vdW-DF2 run on YSc2InC (space group P4/mmm) finished: elastic modulus C33 = 179.0 GPa, elastic modulus C44 = 58.20 GPa, polycrystalline Poisson's ratio ν (Hill average) = 0.191, polycrystalline P-wave velocity = 5.981 km/s, polycrystalline transverse sound velocity = 3.697 km/s, elastic Debye temperature θD = 437.0 K
LDA run on Ba2CoN2, (001) film, about 13 Å thick (on the ordered crystal's own axes), with P for the outermost N finished: N(E) within ~0.2 eV of EF = 0.898 states/eV per atom, spin polarization near the Fermi level = -14.11 %, largest atomic spin magnetic moment = 1.185 Bohr magnetons
GGA-PBEsol run on cubic cesium potassium antimonide, (110) surface, film thickness 9.1 Å finished: ionisation energy = 2.65 eV [lab value: CsK2Sb (Fm-3m): ionisation energy = 1.93 eV (film, photoemission spectral response)]
HISS run on tetragonal NiAg2Sr2O2Se2 (space group I4/mmm), (100) surface, film thickness 5.9 Å (remark: doubtful: it includes the strain energy of another functional's geometry) finished: surface energy per unit area = 1.03 J m-2
MS-B86bl run on Hg2Zn3Se4Te (space group R3m), (010) surface, 8.4 Å film (remark: doubtful: it includes the strain energy of another functional's geometry) finished: surface energy per unit area = 0.10 J m-2
vdW-DF-C09 run on AlLaGe2, (001)-oriented film, thickness t ≈ 7 Å (ordered-cell indices), Co substitution at the outermost Al sites finished: N(E) within ~0.2 eV of EF = 0.982 states/eV per atom
r²SCAN run on cubic BiPtSb (space group P213) finished: E_f = -0.39 eV/atom
r²SCAN run on parkerite-type Bi2Rh3Se2 finished: lattice parameter a = 11.47 Å, unit-cell parameter b = 8.412 Å, unit-cell parameter c = 8.354 Å, interaxial angle β in the conventional cell = 132.6 degrees [lab value: a = 11.413, b = 8.368 Å (295 K, synchrotron powder X-ray diffraction, on the paper's own axes)]
GGA-PBEsol run on Zr4Au4AlGa3 (space group P-43m) finished: atomic volume = 20.2 Å3/atom
GGA-PBEsol run on orthorhombic AlGa4La (space group Cmcm), (110) surface, film thickness 12.9 Å finished: surface energy per unit area = 0.79 J m-2
DD-r2SCANH run on rhombohedral Zn5CdS5Se (space group R3), neutral Se-on-S antisite (site 3 of 3), supercell of 48 atoms finished: calculated maximum bandgap in the neighbourhood of the Fermi energy = 3.475 eV, calculated energy separation between the highest filled and lowest empty states = 3.475 eV
HSE run on monoclinic CuPt5 (space group C2/m), (110) surface, film thickness 10.7 Å finished: calculated E_gap = 0.00 eV